Computed values

With r2SCAN, we obtain for Na2Ba3(CN2)4 (P21/c) a r2SCAN Eg w/o SOC of 3.77 eV. Calculations on Ca7Ge2NbN9 (P21/m) with r2SCAN yield a r2SCAN Eg w/o SOC of 2.63 eV. Calculations on CaAl2Si3O10·2H2O (Cc) with r2SCAN yield a r2SCAN Eg w/o SOC of 5.64 eV. With r2SCAN, we obtain for NaHP2O6 (C2/c) a r2SCAN Eg w/o SOC of 6.23 eV. With r2SCAN, we obtain for MgThSe3 (Cmcm) a r2SCAN Eg w/o SOC of 1.20 eV. Calculations on MgCdSn2P4 (I-4) with r2SCAN yield a r2SCAN Eg w/o SOC of 1.37 eV. Calculations on C8H9NO3 (P-1) with r2SCAN yield a r2SCAN Eg w/o SOC of 2.72 eV. Calculations on Cs2KBi2Cl9 (P321) with r2SCAN yield a r2SCAN Eg w/o SOC of 3.65 eV. With r2SCAN, we obtain for CuInSiTe4 (I-4) a r2SCAN Eg w/o SOC of 1.26 eV. Calculations on BaAg2MgF6 (P21/c) with r2SCAN yield a r2SCAN Eg w/o SOC of 2.72 eV. Calculations on C16H12ClNO3 (P-1) with r2SCAN yield a r2SCAN Eg w/o SOC of 2.63 eV. With r2SCAN, we obtain for Rb2Ag2BaCl6 (C2/m) a r2SCAN Eg w/o SOC of 3.49 eV. With r2SCAN, we obtain for ScRhF6 (R-3) a r2SCAN Eg w/o SOC of 2.42 eV. With r2SCAN, we obtain for BaAc2NpN5 (Immm) a r2SCAN Eg w/o SOC of 0.35 eV. Calculations on Rb2Tl2PbBr6 (C2/m) with r2SCAN yield a r2SCAN Eg w/o SOC of 3.30 eV. With r2SCAN, we obtain for Li4TaN3 (Ibca) a r2SCAN Eg w/o SOC of 3.12 eV. Calculations on AgHg2InS4 (I-42m) with r2SCAN yield a r2SCAN Eg w/o SOC of 0.26 eV. With r2SCAN, we obtain for C16H16BrF3O2 (P21) a r2SCAN Eg w/o SOC of 3.32 eV. Calculations on Ca2ZrS4 (Pbam) with r2SCAN yield a r2SCAN Eg w/o SOC of 1.60 eV. With r2SCAN, we obtain for CsAs4F13 (I-4) a r2SCAN Eg w/o SOC of 5.84 eV. With r2SCAN, we obtain for KSbO2 (C2/c) a r2SCAN Eg w/o SOC of 2.30 eV. Calculations on CsCuS4 (P-1) with r2SCAN yield a r2SCAN Eg w/o SOC of 1.36 eV. Calculations on K2ZrRe2N6 (C2/m) with r2SCAN yield a r2SCAN Eg w/o SOC of 0.75 eV. In experiments on Al2Se3 (α), the band gap is 3.1 eV. Calculations on Al2Se3 (P21/c) with r2SCAN yield a r2SCAN Eg w/o SOC of 3.08 eV. With r2SCAN, we obtain for TaCl4 (C2/m) a r2SCAN Eg w/o SOC of 1.39 eV. Calculations on NaS3 (P21/c) with r2SCAN yield a r2SCAN Eg w/o SOC of 0.96 eV. Calculations on Ba2MgPoO6 (Fm-3m) with r2SCAN yield a r2SCAN Eg w/o SOC of 1.04 eV. Calculations on KCuPdS5 (P21/m) with r2SCAN yield a r2SCAN Eg w/o SOC of 1.26 eV. Calculations on KHgSbS3 (C2/c) with r2SCAN yield a r2SCAN Eg w/o SOC of 1.94 eV. Calculations on ScInO3 (R-3) with r2SCAN yield a r2SCAN Eg w/o SOC of 3.90 eV. Calculations on NaBi3O4Br2 (Amm2) with r2SCAN yield a r2SCAN Eg w/o SOC of 2.71 eV. In the lab, SbF3 (Ama2) shows an optical gap of 4.3 eV (UV-vis-NIR absorption edge). With r2SCAN, we obtain for SbF3 (Pnma) a r2SCAN Eg w/o SOC of 5.47 eV.